First-principles data

1. LaPd2Ge2 (I4/mmm): SevenNet-l3i5 (machine-learned potential) volume 20 Å³/atom
2. ordered Rb0.5K0.5NbO3 (P4/mmm): DFT-PBEsol volume 13 Å³/atom
3. Co2Al5 (P63/mmc), -1.5% biaxial strain in the (0001) plane: EAM (force field) volume 13 Å³/atom; vs measured: unstrained Co2Al5 (P63/mmc): volume 13.67 Å³/atom (diffraction)
4. CoVSi4 (R-3m): PET-OMat-S (machine-learned potential) volume 14 Å³/atom
5. hexagonal close-packed Ru, at 2 GPa: DFT-PBEsol volume 13 Å³/atom; vs measured: Ru (P63/mmc) at ambient pressure: volume 13.55 Å³/atom (diffraction)
6. Ba2Sb2O5 (P21/c), +1% biaxial strain parallel to (001): DFT-PBE volume 19 Å³/atom
7. CoCuIn2 (P-6m2), at 3 GPa: PET-OMat-S (machine-learned potential) volume 17 Å³/atom
8. Li6SiMoO8 (Pm): PET-OMAD-S (machine-learned potential) volume 11 Å³/atom
9. GaBP2 (P-4m2): DFT-PBE volume 16 Å³/atom
10. Pb2CGe (R3m): PET-MAD-S 1.6 (machine-learned potential) volume 25 Å³/atom
11. SnSi2O6 (C222), at 4 GPa: DFT-PBE volume 16 Å³/atom
12. beta-LiAl (Fd-3m), +1% biaxial strain parallel to (111): DFT-PBE volume 16 Å³/atom